Within GGA-PBEsol, orthorhombic ZrTa3Si2 (Pmc21) (-1.5% biaxial strain in the (001) plane) is found to have a density of states N(E) averaged over approximately EF ± 0.4 eV of 0.568 states/eV per atom, a strain energy per atom of 8.501 meV atom⁻¹ and a ⟨σ∥⟩ (tension positive) of -5.509 GPa. Within r²SCAN, tetragonal Ca2Au2Pb (P4/mbm) (+2% uniaxial strain along [110]) is found to have a density of states N(E) averaged over approximately EF ± 0.2 eV of 0.404 states/eV per atom and a uniaxial tensile stress (negative in compression) of 1.151 GPa. Within rev-vdW-DF2, HfMoN2 (P-6m2) is found to have a volume per atom of 12.6 Å³/atom. cubic InAlO3 (Pm-3m) (at 6 GPa) was studied in PBE+D3(BJ), where its density of states N(E) averaged over approximately EF ± 0.2 eV equals 0.227 states/eV per atom. monoclinic Ru2CoNiSi8 (P2/m) was studied in LDA, where its unit-cell edge length a equals 6.559 Å, its unit-cell parameter b equals 3.783 Å, its length of lattice vector c equals 6.912 Å, its mass per unit volume equals 5.558 g/cm³, its average nearest-neighbor distance ⟨dNN⟩ equals 2.305 Å and its angle β between the conventional lattice vectors a and c equals 108.5 °. Within GGA-PBEsol, RuCoSi4 (R-3m) (at 4 GPa) is found to have a unit-cell edge length a of 3.715 Å, a length of lattice vector c of 20.08 Å, a mass per unit volume of 5.651 g/cm³, an average nearest-neighbor distance ⟨dNN⟩ of 2.287 Å, a min. Ru–1NN distance of 2.416 Å and a maximum first-shell bond length around ruthenium of 2.520 Å. Within GGA-PBE, monoclinic Zr3Mn8Zn (Cm) is found to have an enthalpy of formation of -0.13 eV atom⁻¹. hexagonal Co2AgAl (P-6m2) was studied in WC, where its volume per atom equals 12.8 Å³/atom. hexagonal ScLu2AlO6 (P-6m2) was studied in GGA-PBE (remark: without LO-TO splitting), where its highest-frequency Γ mode without LO–TO splitting equals 785 cm^-1. Within HSE06@PBE, orthorhombic W3MoS4Se4 (Pmm2) is found to have a calculated energy gap of 1.23 eV. hexagonal WCoGe (P-62m) (spins alternating (0001) planes) was studied in GGA-PBE, where its density of states N(E) averaged over approximately EF ± 0.4 eV equals 1.131 states/eV per atom, its largest atomic spin magnetic moment equals 0.000 μ_B and its ΔE vs. the FM-initialized calculation equals 8.17 meV per Co atom. monoclinic Y2Cl3Br3 (Pm) was studied in PET-MAD-S 1.6 (machine-learned potential), where its enthalpy of formation equals -2.45 eV atom⁻¹. An atomically thin sheet of HfSnS4 (on the lattice of TiSnS4) was studied in HSE06, where its calculated direct gap Eg,dir equals 1.887 eV. hexagonal TaWTe4 (P-6m2) was studied in rVV10, where its K0 equals 39 GPa. Within BLYP, high-temperature tetragonal niobium oxide phosphate (remark: doubtful: it includes the strain energy of another functional's geometry) is found to have an enthalpy of formation of -2.51 eV atom⁻¹. Within LDA, rhombohedral Zr5CN4 (R-3m) (at 6 GPa) is found to have a density of states N(E) averaged over approximately EF ± 0.2 eV of 0.316 states/eV per atom. Within PET-OMat-S (machine-learned potential), orthorhombic HfTa3NbC5 (Imm2) (+1.5% biaxial strain in the (001) plane) is found to have a strain energy per atom of 8.942 meV atom⁻¹ and a ⟨σ∥⟩ (tension positive) of 8.198 GPa. trigonal Sn2S2TeSe (P3m1) was studied in optB88-vdW, where its density of states N(E) averaged over approximately EF ± 0.4 eV equals 0.283 states/eV per atom. Within GGA-PBEsol, rock-salt hafnium monocarbide (Fm-3m) (at 3 GPa) is found to have a density of states N(E) averaged over approximately EF ± 0.2 eV of 0.143 states/eV per atom, a Voigt–Reuss–Hill shear modulus of 195.4 GPa, an E_VRH of 471.5 GPa, an elastic stiffness coefficient c11 of 581.4 GPa, an elastic stiffness coefficient c12 of 110.6 GPa and an elastic stiffness coefficient c44 of 172.5 GPa. In the lab, HfC (B1 NaCl, Fm-3m) at ambient pressure shows a C12 of 114 GPa (298 K) and a C44 of 180 GPa (298 K). In the lab, HfC (Fm-3m) at ambient pressure shows a C11 of 500 GPa. In the lab, HfC (NaCl type, Fm-3m) at ambient pressure shows a Young's modulus of 424.4 GPa (298 K, sample density 11.94 g/cm3, not fully dense). In the lab, HfC (rock salt, Fm-3m) at ambient pressure shows a shear modulus of 179 GPa. A sheet of BiSbTe3 was studied in HSE03, where its calculated energy gap equals 1.04 eV. Within PET-MAD-S 1.6 (machine-learned potential), NbAs (I41md) is found to have an enthalpy of formation of -0.79 eV atom⁻¹. monoclinic YScAlN3 (Pm) was studied in r²SCAN, where its conduction-band effective mass equals 0.35 m0. CrPdOSe (Cm) (+3.38% shear strain between [010] and [100]) was studied in PET-OMat-S (machine-learned potential) (remark: doubtful: it relaxed to a cell whose proportions differ from the given one's by over 8%), where its strain energy per atom equals 2.028 meV atom⁻¹ and its τ_shear equals 0.985 GPa. hexagonal WTiSe4 (P-6m2) was studied in GGA-PBEsol, where its density of states N(E) averaged over approximately EF ± 0.2 eV equals 0.250 states/eV per atom. hexagonal PbZnTe2 (P63mc) was studied in LDA, where its hole conductivity effective mass (directional harmonic mean) equals 0.808 m0. Fe6Co5Ni (Pmmm) (+1.5% shear strain between [010] and [100]) was studied in GGA-PBEsol, where its density of states N(E) averaged over approximately EF ± 0.4 eV equals 0.901 states/eV per atom, its spin polarization near EF equals -63.66 %, its largest atomic spin magnetic moment equals 2.708 μ_B, its strain energy per atom equals 1.162 meV atom⁻¹ and its τ_shear equals 2.196 GPa. A sheet of ReSSe was studied in GGA-PBE, where its density of states N(E) averaged over approximately EF ± 0.2 eV equals 0.540 states/eV per atom and its mean 2D Young's modulus equals 67.59 N/m. α-quartz SiO2 (P3221) (+3% uniaxial strain along [0001]) was studied in GGA-PBE, where its conduction-band effective mass equals 0.51 m0. Measurements on SiO2 (amorphous) find an electron mass of 0.5 m_e (film, tunnelling effective mass, thermally grown thin oxide, Fowler-Nordheim tunnelling). tetragonal HfZr2N3 (I4/mmm) was studied in GGA-PBE, where its unit-cell edge length a equals 3.236 Å, its length of lattice vector c equals 13.73 Å, its mass per unit volume equals 9.305 g/cm³ and its average nearest-neighbor distance ⟨dNN⟩ equals 2.257 Å. Within GFN1-xTB (tight binding), HfW3Se8 (P1) is found to have a lowest optical phonon frequency at Γ (imaginary shown as negative) of 59.80 cm^-1. Within PET-OMat-S (machine-learned potential), an atomically thin sheet of Hf3TiSe8 (+0.5% uniaxial strain in its plane, at right angles to a shortest lattice vector) is found to have a strain energy per atom of 0.220 meV atom⁻¹ and a uniaxial stress (tension positive) of 0.328 N/m. An atomically thin sheet of Bi3AsSe6 (+4.8% uniaxial strain along a shortest lattice vector, other dimensions held) was studied in r²SCAN, where its conduction-band effective mass equals 0.14 m0.